Calculated properties

compound, symmetry, system, method, remark, result, experiment
AuCoMg4Li2, R-3m, -, r2SCAN meta-GGA, -, atomic volume 17 Å3/atom, -
GaAlIn4As6, Cm, -, r2SCAN meta-GGA, -, atomic volume 26 Å3/atom, -
Ta2GaScO8, Cm, -, DFT (PBE), -, "ρ 6.376 g cm⁻³; mean NN distance 1.911 Å; lattice constant a 15.99 Å; cell parameter along the b axis 3.736 Å; c-axis lattice parameter 5.292 Å; ∠(a, c) of the conventional cell 95.06 °", -
SnPb4Te2S3, C2/m, -, MACE-MPA-0 (machine-learned potential), -, formation energy -0.4 eV per atom, -
Al3NO3, R-3m, -, DFT (PBEsol), -, lattice constant a 5.635 Å; c-axis lattice parameter 14.01 Å, -
WSTe, P63mc, "sheet, 1 layer", optB88-vdW, doubtful, electron affinity 3.1 eV, -
Al2GaN3(100) surface, Cmc21, 9.4 Å film, HSE06@PBE, -, calculated minimum direct band gap 3.941 eV, "Al2GaN3 (alloy, P63mc): band gap 4.87 eV (film, optical transmittance and reflectance)"
CuPt-ordered Al0.5Ga0.5As(11-20) surface, -, 8.0 Å film, r2SCAN meta-GGA, -, calculated band gap 1.4 eV, -
Au5Ca, F-43m, -, r2SCAN meta-GGA, -, electronic DOS in a window of about ±0.4 eV centered on the Fermi energy 0.307 states/eV per atom, -
TiTaO4(010) surface, Cmmm, 3.4 Å film, SevenNet-0 (machine-learned potential), -, surface energy γ 0.8 J/m^2, -
HfNb2CN2, P-3m1, -, MACE-MPA-0 (machine-learned potential), -, formation energy -1.1 eV per atom, -
MoAl2, P4/mmm, "neutral Al-on-Mo antisite, 36-atom cell", DFT (PBE), -, electronic DOS in a window of about ±0.4 eV centered on the Fermi energy 0.408 states/eV per atom, -
Nb2WMoSe8, Pmm2, "Cl substituting for Se (site 2 of 4), 1 in 16", DFT-LDA, doubtful: it includes the strain energy of another functional's geometry, substitution energy E_sub -1.5 eV, -
ordered Hf0.25Ti0.75O2, Immm, "Ta dopant on a Ti site (Ta(Ti)) (site 2 of 2), 1 in 9", PW91, doubtful, total magnetization of the cell 0.022 μB; maximum atom-resolved spin moment 0.004 μB, -
HfOTe, P3m1, "(11-20) surface, 5.3 Å film", r2SCAN meta-GGA, -, VBM depth below vacuum 5.5 eV, -
ordered W0.5Mo0.5Si2(110) surface, Cmme, 3.9 Å film, PET-OMat-S (machine-learned potential), -, surface energy γ 2.4 J/m^2, -
GaAl5P2As4, Cm, -, r2SCAN meta-GGA, doubtful: it includes the strain energy of another functional's geometry, formation energy -0.6 eV per atom, -
Al2Ga4As5Sb, P3m1, "Si dopant on an As site (Si(As)) (site 2 of 5), 1 in 15", SevenNet-l3i5 (machine-learned potential), -, substitution energy E_sub 1.5 eV, -
NbSSe, R3m, "P dopant on a S site (P(S)), 8.33% P", PBE+D3(BJ), -, electronic DOS in a window of about ±0.4 eV centered on the Fermi energy 0.566 states/eV per atom, -
Cr2In, I4/mmm, "(110) surface, 6.4 Å film", DFT (PBEsol), -, surface energy γ 1.7 J/m^2, -
Mg6SiGe2, Immm, "neutral H interstitial defect (H(i)), 36-atom cell", DFT (PBEsol), -, maximum atomic displacement in the host lattice 0.066 Å, -
AgAu(11-20) surface, P-6m2, 10.1 Å film, SevenNet-0 (machine-learned potential), -, surface energy γ 0.8 J/m^2, -
tantalum hemicarbide (Ta2C), Fd-3m, "(001) surface plane, 8.8 Å film", MACE-MPA-0 (machine-learned potential), -, surface energy γ 2.6 J/m^2, -
ZnHgSSe, R3m, -, Stillinger-Weber (force field), -, softest optical mode frequency at q = 0 (negative if unstable) 68.92 cm-1, -